Computed values

When Cl1 Cs2 Hg1 (#63) is calculated with PET-OMat-S (machine-learned potential), the bulk modulus is 8 GPa. When C2 Sb1 Si1 Ta4 (#187) is calculated with DFT (PBEsol) (remark: without LO-TO splitting), the top optical phonon is 639 cm-1. We ran hybrid DFT (HSE06) on tungsten diarsenide (#194) and found that its volume is 18.9 Å³/atom. We ran AM05 on ordered Mg₀.₂₅Zn₀.₇₅S (#115) and found that its computed smallest direct gap is 2.371 eV. When Mg0.25Zn0.75S (alloy, P63mc) is measured, the band gap is 3.95 eV (film, 300 K, optical transmission). We ran r2SCAN+rVV10+SOC on Au1 Ni5 Sn6 (#148) (pressure: 8 GPa) and found that its density of states within about 0.4 eV of the Fermi level is 0.415 states/eV per atom. We ran PET-OMat-S (machine-learned potential) on Al1 Ni2 Ti1 (#123) and found that its volume is 12.9 Å³/atom. When ordered Na₀.₅Li₀.₅Cl₀.₅Br₀.₅ (#25) is calculated with optB88-vdW (remark: doubtful: it includes the strain energy of another functional's geometry), the energy of mixing from Li2ClBr and Na2ClBr in the P-4m2 structure is 10.12 meV/atom. We ran hybrid DFT (HSE06) on Mg4SSe2Te (P-4m2) (+0.8% uniaxial strain along [110]) and found that its computed band gap is 2.85 eV. We ran DFT (r2SCAN) on ordered In₀.₂₅Al₀.₇₅P₀.₇₅Sb₀.₂₅ (#25) ((001) biaxial strain, ε = -3%) and found that its lowest optical phonon at the zone centre (negative if imaginary) is 64.13 cm⁻¹. When Ge1 In4 S1 Sb2 (#121) is calculated with r2SCAN+rVV10+SOC, the volume is 31.0 Å³/atom. When Pt3 Zn1 (#187) is calculated with PET-OMat-S (machine-learned potential), the volume is 15.2 Å³/atom. As measured, Pt3 Zn1 (Pm-3m) has a volume of 14.75 Å³/atom (diffraction). We ran TASK on Cl6 Cs2 Hg1 Sr1 (#225) and found that its hole mass (harmonic mean over directions) is 1.059 m_e. We ran DFT (PBEsol) on MnCo4Cd2In (Pmmm) and found that its bulk modulus is 142 GPa. We ran DFT (r2SCAN) on V (Im-3m) (remark: doubtful) and found that its electron-phonon coupling constant λ is 1.912 and its electrons' mean free path at 300 K is 1.333 nm. Experiment gives it an electron–phonon coupling constant of 0.6 (empirical, from tunnelling or Tc measurements). We ran MEAM (force field) on aluminum nitride ((112̄0) biaxial strain, ε = -1.5%) and found that its volume is 10.4 Å³/atom. Experimentally, unstrained AlN (P63mc) has a volume of 10.43 Å³/atom (diffraction). We ran hybrid DFT (HSE06) on LaVO4 (I41/a) (at 1.5 GPa) and found that its computed band gap is 4.69 eV. Measurements on LaVO4 (P21/c) find an optical gap of 3.4 eV (roughly, from a Tauc plot that assumes an indirect gap, at room temperature, by diffuse reflectance, on a polycrystal).